{"compound": "GeSiCSn", "space_group": "P3m1", "method": "r²SCAN", "N(E) within ~0.4 eV of EF [states/eV per atom]": 0.280}
{"compound": "CSeSnZn", "space_group": "I212121", "system": "+1.5% strain applied along the [010] axis", "method": "PBE", "strain energy [meV/atom]": 0.892, "σ_uniaxial (tensile > 0) [GPa]": 1.035}
{"compound": "Mg2HgSeTe2", "space_group": "I-4m2", "system": "+1.2% biaxial strain in the (001) plane", "method": "PBEsol", "lattice parameter a [angstrom]": 4.559, "cell length c [angstrom]": 18.07, "mass per unit volume [g/cm³]": 5.159, "mean nearest-neighbour (NN) spacing [angstrom]": 2.703, "distance from mercury to the closest atom in its first coordination shell [angstrom]": 2.813, "first-shell Hg bond distance (max.) [angstrom]": 2.813}
{"compound": "ordered Zr0.5Hf0.5O2", "space_group": "P21", "method": "LDA", "E_f [eV per atom]": -4.07}
{"compound": "ilmenite AgSbO3", "space_group": "R-3", "method": "MACE-MPA-0 (machine-learned potential)", "V/N [Å³ per atom]": 14.3, "lab value": "AgSbO3 (Fd-3m): volume 13.44 Å³/atom (298 K, diffraction)"}
{"compound": "Hf2Br3Cl3", "space_group": "Cm", "system": "+1% biaxial strain in the (001) plane", "method": "PBE+D3(BJ)", "first-shell Cl bond distance (max.) [angstrom]": 2.564, "strain perpendicular to the (001) plane [%]": -0.480}
{"compound": "Mg2SSe", "space_group": "P3m1", "method": "PBEsol+SOC", "computed Eg^dir [eV]": 2.503}
{"compound": "LaAsO4", "space_group": "I41/amd", "method": "PBEsol", "average high-frequency dielectric constant": 3.706, "n_avg (long-wavelength limit, mean over directions)": 1.925, "optical anisotropy Δn (ne − no)": 0.106}